compound & space group & case & method & atomic volume [Å^3/atom] & observed \\
\hline
La2CuO4 & Cmce & - & DFT-PBE & 14 & volume 13.63 Å³/atom (diffraction) \\
LaCu4Al4 & Cmcm & no spin & DFT (r2SCAN) & 17 & - \\
LuIr$_{3}$ & Pm$\bar{3}$m & - & DFT-PBE & 16 & - \\
U$_{3}$P$_{2}$S$_{2}$ & I$\bar{4}$ & - & DFT (r2SCAN) & 21 & - \\
CeInPaO$_{6}$ & Cmcm & - & r2SCAN+U & 13 & - \\
NbSiP & P4/nmm & - & DFT (r2SCAN) & 15 & - \\
HeK$_{4}$ZnAs$_{2}$ & R$\bar{3}$m & - & DFT (r2SCAN) & 32 & - \\
LuCuAu & Imm2 & - & DFT (r2SCAN) & 19 & - \\
MnO(OH) & Pmn2$_{1}$ & - & r2SCAN+rVV10 & 8 & MnO(OH) (Pnma): volume 8.72 Å³/atom (diffraction) \\
RaThBr$_{6}$ & P$\bar{1}$ & - & r2SCAN+rVV10 & 33 & - \\
HgPd$_{2}$F$_{6}$ & Pmn2$_{1}$ & - & DFT (r2SCAN) & 15 & - \\
Th2Ir2C & P-3m1 & - & DFT (r2SCAN) & 21 & - \\
SiH$_{2}$Cl$_{2}$ & Cmc2$_{1}$ & - & r2SCAN+D4 & 22 & - \\
Cu$_{3}$Si & Pm$\bar{3}$m & - & DFT (r2SCAN) & 12 & - \\
Sr$_{2}$Au$_{3}$Cd & Cm & - & DFT (r2SCAN) & 25 & - \\
LaIr$_{3}$ & R$\bar{3}$m & - & DFT (r2SCAN) & 19 & - \\
GdAgGe & P$\bar{6}$2m & - & DFT (r2SCAN) & 21 & volume 20.92 Å³/atom (diffraction) \\
CsICl$_{2}$ & R$\bar{3}$m & - & HSEsol & 34 & volume 35.27 Å³/atom (diffraction) \\
Lu$_{6}$NiGa$_{2}$ & Immm & - & DFT (r2SCAN) & 23 & - \\
IrBe$_{2}$ & Pnma & - & DFT-PBE & 10 & - \\
BaMgSn & P4/nmm & - & r2SCAN+rVV10 & 33 & - \\
GdHfSn & Pnma & - & DFT (r2SCAN) & 26 & - \\
W$_{4}$NiB$_{4}$H & Immm & - & DFT (r2SCAN) & 10 & - \\
Li$_{2}$RhB & P6$_{3}$/mmc & - & DFT (r2SCAN) & 14 & - \\